Simulation summary

## ordered Zr₀.₅Ti₀.₅O₂(001) surface (#4), 5.1 Å thick film
PBE results
IP: 4.50 eV

## Pd2SnGe (Pmn21), (100) surface, 7.1 Å film
PBE results
remark: doubtful: it includes the strain energy of another functional's geometry
surface energy: 1.04 J/m2

## SnZnSeTe (#160), neutral Zn monovacancy, 28-atom cell, chemical potentials of the pure elements
LDA results
remark: doubtful: it includes the strain energy of another functional's geometry
ΔEf: 1.14 eV

## InGaAlP₃(112̄0) surface (#156), 7.9 Å thick film
PBEsol results
surface energy: 0.78 J/m2

## ordered Ga₀.₆Al₀.₄As (#160), P replacing As (site 1 of 5), 1 out of 20
PBE0@PBE results
calculated maximum gap around the Fermi energy: 2.328 eV
calculated energy gap between occupied and unoccupied states: 2.328 eV
experiment: Ga0.6Al0.4As (alloy, F-43m): band gap = 1.92 eV (film, 296 K, band-edge photoluminescence peak energy, composition by AES)

## TiS (P-6m2)
r2SCAN results
remark: doubtful
DOS within ~0.2 eV of EF: 0.155 states/eV per atom

## Ga₂AlP₃ (#156)
PET-MAD-S 1.6 (machine-learned potential) results
cell volume per atom: 20.3 Å³ per atom

## gallium(II) sulfide (#166), 2D sheet, 2-layer
HSE06@PBE results
calculated band gap: 2.98 eV
experiment: GaS (3-layer polytype, R-3m): band gap = 2.55 eV (film, room-temperature photoluminescence)

## MnZn (#221)
r2SCAN results
DOS within ~0.4 eV of EF: 0.554 states/eV per atom
spin polarisation near the Fermi level: -27.08 %
highest spin moment of any atom: 3.270 Bohr magnetons
experiment: Mn0.50Zn0.50 (alloy, β1, CsCl type, Pm-3m): ordered moment = 3.4 μB (for Mn, canted, total Mn moment, neutron diffraction)

## gallium arsenide
PBE+D3 results
Hill shear modulus: 41.70 GPa
aggregate Young's modulus Y (VRH): 103.7 GPa
second-order elastic constant C11: 106.2 GPa
second-order elastic constant C12: 48.09 GPa
second-order elastic constant C44: 53.15 GPa
ν_VRH: 0.244
experiment: shear modulus = 46.6 GPa, Young's modulus = 116 GPa, C11 = 119 GPa (300 K), C12 = 53.8 GPa (zinc blende, 300 K), C44 = 59.4 GPa (zincblende, single crystal, pure), Poisson's ratio = 0.24

## ordered W₀.₅Mo₀.₅Te₂ (#8), 2D sheet, 3-layer
HSEsol results
calculated minimum direct energy gap: 1.311 eV

## Co₂AlO₄ (#74)
PBE results
cell parameter a: 5.736 Å
unit-cell edge length b: 5.756 Å
lattice constant c: 8.133 Å